DFT results

Hf3Zr3PtSb2 [P-62m, No. 189], -1% biaxial strain in the (0001) plane
functional: HSE06
volume: 21.2 Å³/atom

CoPtAgCu [Pmm2, No. 25]
functional: PBEsol
volume: 13.6 Å³/atom

Ti2GaC MAX phase [P63/mmc, No. 194], +1.2% uniaxial strain along [0001]
functional: r2SCAN
volume: 13.8 Å³/atom

WCo2 [Fd-3m, No. 227], no spin
functional: PBEsol
volume: 11.6 Å³/atom

LiOsCl6 [R-3, No. 148]
functional: PBEsol
volume: 21.9 Å³/atom

Mn3Pt [Pm-3m, No. 221]
functional: r2SCAN
remark: not the ground state; doubtful
volume: 15.2 Å³/atom

Zr4HfTaMo2C8 [C2/m, No. 12]
functional: r2SCAN
volume: 11.9 Å³/atom

La2Co4GeSb3 [P-4m2, No. 115]
functional: SevenNet-0 (machine-learned potential)
volume: 19.3 Å³/atom

Ag2InAsS4 [C2, No. 5]
functional: PBEsol
volume: 23.8 Å³/atom

RaAs2O6 [P-31m, No. 162]
functional: SCAN
volume: 14.0 Å³/atom

D019 Ti3Sn [P63/mmc], -0.75% uniaxial strain along [0001]
functional: PET-MAD-S 1.6 (machine-learned potential)
volume: 17.9 Å³/atom

LuAg2 [P6/mmm]
functional: HSE06
volume: 21.5 Å³/atom

Pd6AuIn2 [C2/m, No. 12]
functional: r2SCAN
volume: 16.3 Å³/atom

RbH2I [Pmmn]
functional: SCAN+rVV10
remark: doubtful: it relaxed to a cell whose proportions differ from the given one's by over 8%
volume: 26.9 Å³/atom

MnCo7 [P-6m2, No. 187]
functional: PBEsol
remark: doubtful
volume: 10.3 Å³/atom

SrCu4Sn [F-43m, No. 216]
functional: r2SCAN
volume: 16.6 Å³/atom

brookite (titanium dioxide), +0.75% uniaxial strain along [100]
functional: rigid-ion Morse (force field)
volume: 10.8 Å³/atom
lab value: unstrained TiO2 (Pbca): volume 10.72 Å³/atom (diffraction)

FePt2Ge [Fm-3m, No. 225]
functional: PBEsol
volume: 14.4 Å³/atom

YRhH6 [R-3m], -3% uniaxial strain along [0001]
functional: PBEsol
volume: 7.8 Å³/atom

Nb2Fe3Co [P63/mmc, No. 194], at 4 GPa
functional: GAM
remark: doubtful
volume: 13.5 Å³/atom

Hg5Se4Te [R3m], +1.5% biaxial strain in the (0001) plane
functional: PET-MAD-S 1.6 (machine-learned potential)
volume: 31.4 Å³/atom

SrCuSn [P63/mmc, No. 194]
functional: PBEsol
volume: 26.3 Å³/atom

yavapaiite-type BaZrP2O8
functional: HSE06
volume: 15.1 Å³/atom

Cs2SnF2I4 [I4/mmm]
functional: PBEsol
volume: 39.2 Å³/atom

Ba3Ge2Si2 [Immm, No. 71], at 1.5 GPa
functional: PBEsol
volume: 27.5 Å³/atom

ZrMo2Mn [F-43m, No. 216]
functional: PET-OMat-S (machine-learned potential)
volume: 15.8 Å³/atom

C6H12N2O4 [P-1]
functional: HSE06+D3
volume: 8.1 Å³/atom
lab value: volume 8.17 Å³/atom (120 K, diffraction)

BaCaPb [P4/nmm]
functional: SCAN
volume: 39.7 Å³/atom

H2Pb2O3 [P-3m1, No. 164]
functional: rev-vdW-DF2
volume: 14.9 Å³/atom

NbRu2Co [Pmm2]
functional: SOGGA
volume: 13.3 Å³/atom

Ag2Cu5 [R-3m, No. 166]
functional: r2SCAN+D4
volume: 13.1 Å³/atom

Cs2SnBrCl3I2 [Fmm2, No. 42]
functional: HSE06
volume: 39.3 Å³/atom